Simulation summary

AlGaAs2 [#8] (Cm configuration, 44% heteroatomic pairs) was studied in PET-OMat-S (machine-learned potential), where its volume equals 23.7 Å³ per atom.
Ti2Ga [P63/mmc] was studied in PBE, where its volume equals 16.3 Å³ per atom. Experiment gives it a volume of 16.15 Å³/atom (diffraction).
Within MACE-MPA-0 (machine-learned potential), orthorhombic KNbO3 is found to have a volume of 13.7 Å³ per atom. In experiments on it, the volume is 12.94 Å³/atom (diffraction).
CuO [#194] was studied in MACE-MPA-0 (machine-learned potential), where its volume equals 14.1 Å³ per atom. In experiments on CuO (C2/c), the volume is 10.13 Å³/atom (diffraction).
tetragonal BaTiO3 [#99] (under biaxial strain of -1.2% in the (110) plane) was studied in r²SCAN, where its volume equals 12.7 Å³ per atom. In experiments on unstrained BaTiO3 (P4mm), the volume is 12.86 Å³/atom (diffraction).
MgZn2O3 [#156] (ε_[1-100] = -2%, uniaxial) was studied in rigid-ion Morse (force field), where its volume equals 11.7 Å³ per atom.
HfSi3O8 [C2/m] was studied in PBEsol, where its volume equals 8.9 Å³ per atom.
CoPd2NiGe4 [#6] (under biaxial strain of +2% in the (001) plane) was studied in PBEsol, where its volume equals 14.7 Å³ per atom.
orthorhombic LaScO3 (under biaxial strain of +2.4% in the (001) plane) was studied in MACE-MPA-0 (machine-learned potential), where its volume equals 13.9 Å³ per atom. In experiments on unstrained LaScO3 (Pnma), the volume is 13.31 Å³/atom (diffraction).
Si2CGe [#25] was studied in PET-OMAD-S (machine-learned potential), where its volume equals 15.4 Å³ per atom.
Within PET-OMat-S (machine-learned potential), hexagonal BaBr2 is found to have a volume of 35.3 Å³ per atom. In experiments on BaBr2 (Pnma), the volume is 33.90 Å³/atom (diffraction).
ZrGeO4 [#18] was studied in PBE, where its volume equals 11.1 Å³ per atom. Measurements on ZrGeO4 (I41/a) find a volume of 10.41 Å³/atom (diffraction).